Computed values

Crystal	Space group	System	Functional	Volume [Å³ per atom]	observed
TiNbGe2Si2	F222	-	LDA	15	-
Cu4AuSn	C2, #5	-	HSE06	15	-
MoReTe4	P-6m2, #187	-	LDA	24	-
Br3F	Cmc21	-	LDA	24	-
wurtzite magnesium telluride	-	-	r2SCAN+rVV10	33	volume 32.42 Å³/atom (diffraction)
Sb2AsS2	C2/m	-	r2SCAN+D3(BJ)	24	volume 24.04 Å³/atom (diffraction)
Co7Pd	Imm2, #44	-	EAM (force field)	12	-
Ni2NbGe2	I4/mmm, #139	-	r2SCAN	14	-
InAl2As3	Imm2, #44	-	GFN1-xTB (tight binding)	23	-
Cu2HgGeSe2Te2	Fmm2, #42	-	PBEsol	25	-
HgZn3SSe3	Cm, #8	-	r2SCAN	23	-
Mn (elemental manganese)	P63/mmc, #194	at a pressure of 5 GPa	MEAM (force field)	12	Mn (I-43m) at ambient pressure: volume 12.21 Å³/atom (298 K, diffraction)
W (wolfram)	Cccm, #66	-	r2SCAN	16	W (Im-3m): volume 15.85 Å³/atom (diffraction)
MoIrNi	P21/m	-	TM	13	-
Ti5Cd3	Cmmm, #65	-	PBEsol	18	-
Cs2LiCrH6	P-3m1, #164	-	MS2	17	-
Rb4KNaSb2	P-6m2	-	PET-OMAD-S (machine-learned potential)	43	-
MAX-phase Ti2GaN	-	uniaxially strained by +0.75% along [0001]	HSE06	13	-
Ba2Cu4Sn3Bi	P-4m2, #115	(100)-plane biaxial strain: -1%	PBEsol	23	-
Fe3Al2	Fdd2, #43	(010)-plane biaxial strain: -0.8%	MEAM (force field)	13	-
Rb2AgRhF6	Fm-3m, #225	-	HSE06	17	-
C6H4BClF3NO2	C2/c, #15	-	HSE06+D3	12	volume 12.17 Å³/atom (120 K, diffraction)
Sr2PtAuAl12	I4/mmm, #139	-	PET-OMAD-S (machine-learned potential)	20	-
wurtzite AlAs	P63mc	+1% uniaxial strain along [0001]	PBEsol	23	unstrained AlAs (F-43m): volume 22.67 Å³/atom (diffraction)